According to hybrid DFT (HSE06), Ba2 Hf1 O6 Pb1 (space group No. 123) has a calculated band gap of 2.51 eV.
At the DFT-PBE level, ordered Na0.5Li0.5NbO3 (space group No. 146) shows a calculated band gap of 3.24 eV.
At the DFT-PBEsol level, ordered Ta1.5Nb1.5CN2 (space group No. 8) (+1% biaxial strain in the (001) plane) shows a calculated band gap of 0.00 eV.
According to r2SCAN+rVV10, Pt1 Se2 Te2 V1 (space group No. 10) has a calculated band gap of 0.00 eV.
At the HSEsol level, ordered In2.5Al0.5N2P (space group No. 8) shows a calculated band gap of 0.00 eV.
According to rev-vdW-DF2, ZnPbO2 (space group P4mm) (+1% uniaxial strain along [100]) has a calculated band gap of 1.58 eV.
According to DFT (r2SCAN), Cs2PtAuO6 (space group Fm-3m) (at 5 GPa) has a calculated band gap of 0.00 eV.
According to rev-vdW-DF2, ordered W0.25Mo0.75Te2 (space group No. 44) (+1% uniaxial strain along [001], other dimensions held) has a calculated band gap of 0.71 eV.
According to HSE06@PBE, Al1 Ge2 O6 Ta1 (space group No. 225) has a calculated band gap of 3.19 eV.
At the DFT (r2SCAN) level, CsInCl2 (space group Cmcm) shows a calculated band gap of 1.74 eV.
According to DFT (r2SCAN), PbZnS2 (space group P-4m2) (on the lattice of CdZnS2) has a calculated band gap of 0.39 eV.
At the HSEsol level, zinc-blende SiGe (space group F-43m) shows a calculated band gap of 1.06 eV. Experimentally, Si0.5Ge0.5 (alloy, amorphous) has an optical gap of 1.43 eV (film, hydrogenated a-Si,Ge:H, about 50 at.% Ge, magnetron sputtered, Tauc plot).
At the revPBE level, ordered Ge0.5Si2.5N4 (space group No. 82) (-1% uniaxial strain along [110]) shows a calculated band gap of 3.67 eV.
According to rev-vdW-DF2, Mo1 Re1 Se4 (space group No. 187) (at 6 GPa) has a calculated band gap of 0.00 eV.
According to DFT-PBE, silica (SiO2) (space group No. 5) has a calculated band gap of 6.46 eV. Measurements on SiO2 (quartz, P3121) find a band gap of 9.0 eV (approximate).
At the DFT (r2SCAN) level, MgHgS2 (space group R3m) shows a calculated band gap of 1.13 eV.
According to HSE06@PBE, Ga2 In1 N3 (space group No. 156) (+2% biaxial strain in the (0001) plane) has a calculated band gap of 1.41 eV.
According to hybrid DFT (HSE06), a sheet of TiSSe has a calculated band gap of 1.44 eV.
According to HSE06@PBE, Li2 O6 Sb1 Ta1 (space group No. 146) has a calculated band gap of 5.13 eV.
According to DFT (r2SCAN), 2H-gallium antimonide (at 3 GPa) has a calculated band gap of 0.52 eV. When GaSb (P63mc) is measured, the band gap is 0.84 eV (nanostructure, monochromated valence EELS onset).
At the DFT-PBE level, Li2 Mg1 O8 P2 Pb1 (space group No. 147) (+1.6% uniaxial strain along [11-20]) shows a calculated band gap of 4.78 eV.
At the HSE06@PBE level, Al2 La1 O6 Y1 (space group No. 121) (+1.6% biaxial strain in the (001) plane) shows a calculated band gap of 5.57 eV.
At the BLYP level, Cd2 Co3 N2 Ni3 (space group No. 115) shows a calculated band gap of 0.00 eV.
At the mBJ level, ordered In0.5Ga0.5S (space group No. 23) shows a calculated band gap of 0.60 eV.
According to DFT (r2SCAN), Al1 In1 Mg1 O4 (space group No. 160) has a calculated band gap of 3.31 eV.
At the PW91 level, Ta3Co8Al (space group C2/m) (at 3 GPa) shows a calculated band gap of 0.00 eV.
At the PBE+D3 level, SnS2 (space group Fd-3m) shows a calculated band gap of 1.13 eV. In the lab, SnS2 (2H, P-3m1) shows a band gap of 2.2 eV (indirect).
According to hybrid DFT (HSE06), ordered Sc0.5Al0.5N (space group No. 12) (+3% biaxial strain in the (001) plane, other dimensions held) has a calculated band gap of 1.89 eV.
At the DFT (r2SCAN) level, Ba2TiTaO6 (space group P4/mmm) (-3% biaxial strain in the (001) plane) shows a calculated band gap of 0.00 eV.
At the hybrid DFT (HSE06) level, O2 Pb1 S1 Ti1 (space group No. 25) (at 3 GPa) shows a calculated band gap of 1.19 eV.
According to AM05, magnesium metagermanate (MgGeO3) (space group No. 12) (-0.75% uniaxial strain along [100]) has a calculated band gap of 2.69 eV. In experiments on unstrained MgGeO3 (Pbca), the optical gap is 5.68 eV (polycrystal, 295 K, diffuse reflectance).
According to DFT (LDA), ordered AlAs0.5Sb0.5 (space group No. 115) has a calculated band gap of 0.66 eV.